Crystal & Space group & System & Method & Remark & Result & experimental value \\
\hline
ZrPd & Cmcm & interstitial H & DFT (r2SCAN) & - & binding energy (BE) of one additional H atom 0.58 eV; ΔV$_{rel}$(H_i) -0.1 Å³; change in total cell magnetisation on addition of one hydrogen atom 0.00 μ_B & - \\
Zn$_{2}$P$_{2}$O$_{7}$ & #15 & - & DFT (r2SCAN) & - & average volume per atom 11.1 Å³ per atom & volume = 10.96 Å³/atom (diffraction) \\
bismuth uranium oxide (Bi$_{2}$UO$_{6}$) & #71 & - & DFT (r2SCAN) & - & average volume per atom 13.6 Å³ per atom & - \\
CuGaSe$_{2}$ with 10^18.5 lithium dopant atoms per cubic centimetre, synthesized at 650 °C with the anion share set to 1 and the copper share to 0.75 & - & - & VASP (PBEsol with hybrid band edges) & a lower limit & log10 dopant solubility [cm^-3] 21.50 & - \\
(331)-oriented pyrochlore Sm$_{2}$Hf$_{2}$O$_{7}$ surface & - & - & DFT (r2SCAN) & - & surface formation energy 1.38 J m-2 & - \\
sodium-doped SnS with a dopant concentration of 10^18.3 cm⁻³, grown at 350 °C and anion share 1 & - & - & HSE (33% exact exchange) defect energies in mass action & an upper limit & log₁₀(compensating charge density/cm⁻³) 12 & - \\
cesium sulfide (CsS$_{2}$) & #1 & - & r2SCAN+rVV10 & - & average volume per atom 32.6 Å³ per atom & - \\
lithium lead zirconium fluoride (Li$_{2}$PbZrF$_{8}$) & #82 & - & DFT (r2SCAN) & - & net spin moment 0.00 μB/atom & - \\
Th$_{3}$O$_{4}$Se$_{2}$ & #139 & - & r2SCAN+rVV10 & - & net spin moment 0.00 μB/atom & - \\
H in Cu containing 50 ppm Ti at 168 °C and −1.5 GPa & - & - & DFT-PBE & positive pressure is hydrostatic tension & migration barrier height 0.369 eV; binding energy at the trapping site 0.175 eV & - \\
PbThSe3 & Pnma & interstitial H & r2SCAN+rVV10, against HSE06's band edges & - & donor transition level below the conduction band minimum 1.07 eV; H$_{i}$ acceptor level above the VBM 0.88 eV; trap depth of the deepest defect level, relative to the nearest band edge 0.88 eV & - \\
barium zinc chloride (Ba$_{2}$ZnCl$_{6}$) & #4 & - & r2SCAN+rVV10 & - & volumetric mass density 3.47 g/cm³; energy above the convex hull of competing phases 19 meV per atom; cohesive energy (E$_{coh}$) 4.03 eV atom⁻¹ & - \\
nitrogen-doped ZnSe with a dopant concentration of 10^16.5 cm⁻³, grown at 1000 °C and anion share 0.31 & - & - & VASP (PBEsol) & - & log₁₀(p/cm⁻³) 16.53; acceptor ionization energy 0.0820 eV; log₁₀(compensating charge density/cm⁻³) 13.8; supersaturation (μ − μ$_{sat}$) -0.487 eV & - \\
thorium copper silicide (ThCu$_{2}$Si$_{2}$) & #139 & (112)-oriented surface & r2SCAN+rVV10 & - & work function 4.40 eV & - \\
rubidium scandium aluminum germanide (Rb$_{2}$ScAlGe$_{2}$) & #115 & - & DFT (r2SCAN) & - & formation energy -0.43 eV atom⁻¹ & - \\
V$_{4}$ZnGe$_{2}$Si & #140 & - & DFT (r2SCAN) & - & net spin moment 0.00 μB/atom & - \\
lithium molybdenum oxide (Li$_{2}$MoO$_{4}$) & #62 & - & G₀W₀@r2SCAN & - & min. E$_{g}$^dir (G0W0, r2SCAN start) 7.54 eV; lowest direct bandgap relative to the fundamental bandgap (one-shot GW from r2SCAN) 0.02 eV & - \\
strontium lanthanum hydride (Sr$_{2}$La$_{3}$H$_{13}$) & #5 & - & DFT (r2SCAN) & - & formation energy -0.68 eV atom⁻¹ & - \\
Cs4LiSiO4 & P-1 & - & DFT-PBE & - & average volume per atom 40.9 Å³ per atom & - \\
ZnTe grown at 1000 °C and anion share 0.1 with P and S doping concentrations of 10^18.8 and 10^17.5 cm⁻³ & - & - & HSE (33% exact exchange) defect energies in mass action & in holes, at the solubility limit & log₁₀(doping limit/cm⁻³) 19.58 & - \\
titanium mercury nitride (Ti$_{2}$Hg$_{2}$N) & #164 & - & DFT (r2SCAN) & - & calculated band-gap energy 0.00 eV & - \\
Ba$_{2}$CaPd$_{2}$ intermetallic & #148 & (10$\bar{1}$1)-oriented surface & DFT (r2SCAN) & - & work function 2.37 eV & - \\
lanthanum samarium bismuth oxide (LaSm$_{3}$Bi$_{8}$O$_{18}$) & #1 & - & DFT (r2SCAN) & - & volumetric mass density 8.67 g/cm³; energy above the convex hull of competing phases 34 meV per atom & - \\
SrPt$_{3}$ intermetallic & #166 & (10$\bar{1}$4)-oriented surface & DFT (r2SCAN) & - & work function 3.22 eV & - \\
orthorhombic BeSiN$_{2}$ & - & - & hybrid DFT (HSE06) & - & formation energy -1.31 eV atom⁻¹ & - \\
F–Si–Si–CH$_{3}$ surface dimer under +1% strain & - & - & DFT-PBE & - & strain and steric energy 0.16 eV per dimer & - \\
Ca$_{3}$NCl$_{3}$ & #221 & - & r2SCAN+rVV10 & - & net spin moment 0.00 μB/atom & - \\
PbBi2Zn2Ge4O14 & C2 & - & DFT (r2SCAN) & - & average volume per atom 13.6 Å³ per atom & - \\
thorium ruthenium tin germanide (Th$_{2}$RuSnGe$_{2}$) & #44 & (001)-oriented surface & r2SCAN+rVV10 & - & surface formation energy 1.08 J m-2 & - \\
Ag(100)|NiO|NiO|MgO at +0.7% strain & - & - & VASP (PBE+U) & - & work function (WF) 2.94 eV; ΔE$_{ordering}$ 48.2 meV; work of separation 0.469 J m-2 & - \\
(112)-oriented SmRu$_{2}$CP surface & #63 & - & RPBE & - & RPBE ΔE$_{ads}$(*N) -0.36 eV & - \\
MgTiF6 & R-3 & - & GW (G₀W₀@r2SCAN) & - & calculated band-gap energy 9.41 eV & - \\